First-principles data

formula	space group	system	method	remark	result	experimental value
cubic Ga₂Ir	Fm-3m	-	revTPSS	-	atomic volume 16.7 Å³/atom	Ga2Ir (Cmcm): volume 15.32 Å³/atom (diffraction)
trigonal Ir₂Pt	P-3m1	-	HISS+SOC	-	computed band gap 0.00 eV	-
orthorhombic AuNaRbSb	Ama2	-	PBEsol	doubtful	direction-averaged optical dielectric constant 9.770; orientationally averaged refractive index in the long-wavelength limit 3.126	-
trigonal ScRbTe₂	P-3m1	-	HSE12s	-	computed band gap 1.75 eV	-
orthorhombic SnSi₅	Imm2	-	GFN1-xTB (tight binding)	-	lowest zone-center optical phonon frequency (negative if imaginary) 73.41 cm^-1	-
orthorhombic VNO₂F₆	Cmmm	at 2 GPa	PET-OMat-S+D3(BJ) (machine-learned potential)	-	atomic volume 12.2 Å³/atom	-
orthorhombic In₂MgBaGe	Imm2	-	r2SCAN	-	formation energy from the elements -0.47 eV per atom	-
rhombohedral SrBaAsI	R3m	-	PET-OMat-S (machine-learned potential)	-	shear modulus (VRH average) 14.04 GPa; Hill-averaged Young's modulus 35.11 GPa; c11 46.59 GPa; c12 13.40 GPa; c13 14.23 GPa; c33 35.69 GPa	-
LaScAsTe	R3m	-	r2SCAN	-	bulk resistivity × MFP, basal plane 17.65 10⁻¹⁶ Ω m²; ρλ along the c-axis 59.31 10⁻¹⁶ Ω m²	-
Sr3La3P3TeSe2	Cm	-	r2SCAN	-	formation energy from the elements -1.97 eV per atom	-
KRb3BeP2	R3m	-	LDA	-	formation energy from the elements -0.38 eV per atom	-
trigonal ZnBa₂F₆	P-3m1	-	mBEEF	-	atomic volume 15.0 Å³/atom	-